Simulation summary

Ti2GeH (space group I4/mcm, No. 140) was studied in r²SCAN, where its total magnetic moment per atom equals 0.00 μB per atom.
TaCaO2N (space group Pna2_1, No. 33) was studied in r2SCAN+rVV10, where its total magnetic moment per atom equals 0.00 μB per atom.
Re4Ag2O13 (space group I4/mmm, No. 139) was studied in r²SCAN, where its total magnetic moment per atom equals 0.00 μB per atom.
ZnCoSe2 (space group P3m1) was studied in r²SCAN, where its total magnetic moment per atom equals 0.00 μB per atom.
LuLiCs2F6 (space group Fm-3m, No. 225) was studied in GGA-PBE, where its total magnetic moment per atom equals 0.00 μB per atom.
RhLiH (space group P4/mmm, No. 123) was studied in r²SCAN, where its total magnetic moment per atom equals 0.00 μB per atom.
WSnO4 (space group C2/c, No. 15) was studied in r²SCAN, where its total magnetic moment per atom equals 0.00 μB per atom.
Mn2CaSrO6 (space group P2_1/m, No. 11) was studied in r2SCAN+U, where its total magnetic moment per atom equals 0.00 μB per atom.
Within r²SCAN, PmHg6Zn (space group Fm-3m) (remark: 4f moments left out; the magnetic order is undecided) is found to have a total magnetic moment per atom of 0.08 μB per atom.
Ga2Mn4YGe2 (space group I4/mmm, No. 139) was studied in r2SCAN+rVV10, where its total magnetic moment per atom equals 0.00 μB per atom.
Within r2SCAN+rVV10, AlIn2LiCl6 (space group Fm-3m, No. 225) is found to have a total magnetic moment per atom of 0.00 μB per atom.
MoMn (space group Pm-3m) was studied in GGA-PBE, where its total magnetic moment per atom equals 0.00 μB per atom.
Within r²SCAN, MoHgO4 (space group C2/c, No. 15) is found to have a total magnetic moment per atom of 0.00 μB per atom.
Within r²SCAN, Be5Si5C6N2 (space group P3m1) is found to have a total magnetic moment per atom of 0.00 μB per atom.
Within GGA-PBEsol, UAsS (space group P4/nmm) (remark: the magnetic order is undecided) is found to have a total magnetic moment per atom of 0.75 μB per atom. Experimentally, UAsS (P4/nmm) has a saturation moment per atom of 0.39 μB (4.2 K, spontaneous moment from easy-axis magnetisation).
Ti3Pd3BeSi2 (space group P-62m) was studied in r²SCAN, where its total magnetic moment per atom equals 0.00 μB per atom.